First-principles data

r²SCAN+D3(BJ) run on Bi₅SbS₄Te₅ (space group #156) finished: E_form = -0.31 eV atom⁻¹
PBEsol run on ε-niobium nitride finished: volume = 10.6 Å^3/atom; vs observed: NbN (Fm-3m): volume = 10.50 Å³/atom (diffraction)
rVV10 run on uranium nitride bromide (UNBr) (space group #129) finished: cell length a = 3.887 angstrom, unit-cell edge length c = 8.444 angstrom, density = 8.641 g/cc, nearest-neighbor distance averaged over all atoms = 2.603 angstrom; vs observed: a = 3.944, c = 7.95 Å
PBEsol run on U₃Si₂Ge₂ (space group #139) finished: density = 11.56 g/cc, nearest-neighbor distance averaged over all atoms = 2.459 angstrom, cell length a = 3.819 angstrom, unit-cell edge length c = 18.04 angstrom, mean first-shell distance at the Ge site = 2.430 angstrom
MS-B86bl run on CuYO₃ (space group #167) finished: volume = 10.9 Å^3/atom
vdW-DF-C09 run on InLaTeSe (space group #6), same cell size and shape as LaAlTeSe (remark: doubtful: a control may not isolate what it is meant to, or may not be quite as described) finished: theoretical E_gap = 0.17 eV
HSE06 run on Mg₃BeTeS₃ (space group #38) finished: density = 2.799 g/cc, nearest-neighbor distance averaged over all atoms = 2.321 angstrom, cell length a = 4.017 angstrom, lattice parameter b = 7.942 angstrom, unit-cell edge length c = 11.37 angstrom, mean distance d_avg of the 4 nearest atoms from the Mg site = 2.505 angstrom
evGW0@r²SCAN run on AlGa₂N₃ (space group #156), ε_biax = +2% in the (0001) plane finished: theoretical minimum vertical band gap = 3.990 eV; vs observed: AlGa2N3 (alloy, P63mc): band gap = 4.09 eV (film, photoluminescence peak)
WC run on TiPbAs₂O₈ (space group #12) (remark: doubtful: it includes the strain energy of another functional's geometry) finished: E_form = -1.61 eV atom⁻¹
r2SCAN run on PbTh (space group #221) finished: volume = 30.4 Å^3/atom; vs observed: PbTh (I41/amd): volume = 29.15 Å³/atom (diffraction)
r2SCAN run on InGaMgO4 (space group R3m), -0.8% biaxial strain in the (0001) plane finished: theoretical E_gap = 2.78 eV
PBEsol run on Fe₂WCSn (space group #123), biaxially strained by +2% in the (001) plane, cell otherwise fixed finished: density of states within about 0.2 eV of the Fermi energy = 0.645 states/eV per atom, spin polarization near the Fermi level = -46.97 %, largest local magnetic moment (spin contribution) = 1.902 Bohr magnetons, orbital contribution to the magnetic moment of the most magnetic element = 0.081 Bohr magnetons, energy difference ΔE with respect to the unstrained lattice = 15.27 meV atom⁻¹, avg. in-plane stress (+ = tension) = 9.385 GPa